Calculations on PdRhO2 delafossite (temperature: 300, mass of: Rh, mass: 58.9) with Boltzmann equation in r²SCAN, with Rh's mass set to 58.9 yield a r²SCAN BTE mode-averaged phonon linewidth normalized by frequency at 300 K with mass substitution on one element of 0.48 %, a relative coherence contribution to the lattice thermal conductivity at 300 K (BTE, r2SCAN, one element's mass changed) of 0.09 %, a relative weight of four-phonon processes in the scattering of heat-conducting phonons at 300 K after changing the mass of one atomic species (r2SCAN Boltzmann transport) of 12.1 % and a phonon MFP at 50% κ_L accumulation at 300 K from the r2SCAN BTE with the atomic mass of one element modified of 129.4 nm.
Calculations on chalcopyrite AgGaSe2 (space group I-42d) with HSE06 yield an average volume per atom of 25 Å³ per atom. When AgGaSe2 (I-42d) is measured, the volume is 24.42 Å³/atom (diffraction).
Calculations on Zn5Te4Se (space group R3m) with Boltzmann equation in r²SCAN yield a coherence fraction κ_C/(κ_P + κ_C) at 300 K from r2SCAN BTE calculations of 1.00 %, a ratio of maximum to minimum directional lattice thermal conductivity at 300 K from the Boltzmann transport equation with the r2SCAN functional of 1.09, a worst-direction phonon thermal conductivity k_ph at 300 K (Boltzmann transport, r2SCAN) of 9.43 W/(m·K), a mean relative spectral width of the phonon modes at 300 K from Boltzmann transport theory at the r²SCAN level of 1.20 % and an average κ_L (r2SCAN, 300 K) of 10.0 W/(m·K).
Calculations on C14 HfCr2 with r2SCAN yield a bulk elastic modulus of 115 GPa.
Calculations on Tb2FeCo2 (space group Cmce) with r2SCAN yield an average volume per atom of 18 Å³ per atom.
With Boltzmann equation in r²SCAN, with Pt's mass set to 72.6, we obtain for Ca2Pt3O8 (space group R-3m) (temperature: 300, mass of: Pt, mass: 72.6) a relative coherence contribution to the lattice thermal conductivity at 300 K (BTE, r2SCAN, one element's mass changed) of 1.11 %, a relative weight of four-phonon processes in the scattering of heat-conducting phonons at 300 K after changing the mass of one atomic species (r2SCAN Boltzmann transport) of 3.1 %, a phonon MFP at 50% κ_L accumulation at 300 K from the r2SCAN BTE with the atomic mass of one element modified of 89.4 nm, a κ_L along a at 300 K (BTE, r2SCAN, one element's mass modified) of 34.21 W/(m·K), a r2SCAN lattice thermal conductivity κ_lat in the b direction at 300 K from the Boltzmann transport equation with one element's mass altered of 34.21 W/(m·K) and a c-axis lattice thermal conductivity at 300 K from the Boltzmann transport equation in r2SCAN with the atomic mass of one element altered of 18.84 W/(m·K).
Calculations on Sc3GaN (space group Pm-3m) with r2SCAN yield a product λ⟨ω²⟩ of EPC constant and mean square phonon frequency in r2SCAN, with any SOC correction of 231 meV² and an α²F-weighted log-average phonon energy from r2SCAN, including any correction for SOC of 29.2 meV.
With r²SCAN's bands fitted to HSE06's (with spin-orbit coupling), we obtain for Sr2Bi2Te5 (space group P-3m1) an input bandgap (HSE06+SOC) of 0.12 eV.